Q: What does PBEsol give for the (11-20) surface of NiAs-type CrSb (P63/mmc) (4.0 Å film)?
A: The workfunction is 5.15 eV.

Task: estimate the r²SCAN result for the (001) face of PtGe2 (Pnnm) (7.3 Å film).
Answer: workfunction 4.66 eV

Task: estimate the PBEsol result for the (010) face of PtNi2Al3 (Cmmm) (18.5 Å film).
Answer: workfunction 4.82 eV

Task: estimate the PBE result for the (111) face of L12 HfIr3 (9.1 Å film).
Answer: workfunction 4.90 eV

Q: What does LDA give for the (100) face of Ti2VMoN2 (Imm2) (8.0 Å film)?
A: The workfunction is 3.78 eV.

Q: What does optB88-vdW give for a freestanding sheet of Nb2CS2 (R-3m) (1 layer)?
A: The workfunction is 5.74 eV.

When Sn (β (white), I41/amd) is measured, the work function is 4.42 eV (photoelectric).
Task: estimate the PW91 result for the (110) surface of β-Sn (I41/amd) (12.4 Å film).
Answer: workfunction 4.39 eV

In the lab, Sb (R-3m) shows a work function of 4.7 eV.
Task: estimate the r²SCAN result for the (0001) surface of rhombohedral Sb (R-3m) (7.4 Å film).
Answer: workfunction 4.33 eV

Task: estimate the revPBE result for the (001) face of rock-salt InTe (12.6 Å film).
Answer: workfunction 4.31 eV

Q: What does r²SCAN give for the (110) face of TiRu2Al (P4/mmm) (4.3 Å film)?
A: The workfunction is 4.55 eV.

Q: What does r²SCAN give for the (0001) surface of ScSn3 (P63/mmc) (11.3 Å film)?
A: The workfunction is 3.87 eV.

Q: What does PBE give for the (010) face of HfMoSi (Pnma) (3.5 Å film)?
A: The workfunction is 3.98 eV.

As measured, GaN (P63mc) has a work function of 4.1 eV.
Q: What does PBEsol give for the (11-20) face of GaN (R-3m) (4.7 Å film)?
A: The workfunction is 4.32 eV.

Q: What does PBE give for the (010) face of CoCuAl2 (Pmn21) (9.4 Å film)?
A: The workfunction is 4.30 eV.

Task: estimate the PBE result for the (100) face of IrNiGe2 (Pmn21) (5.4 Å film).
Answer: workfunction 4.65 eV

Measurements on PdCoO2 (R-3m) find a work function of 7.8 eV (single crystal, (0001) face, scanning tunnelling microscopy).
Q: What does LDA give for the (11-20) surface of delafossite PdCoO2 (R-3m) (4.2 Å film)?
A: The workfunction is 5.03 eV.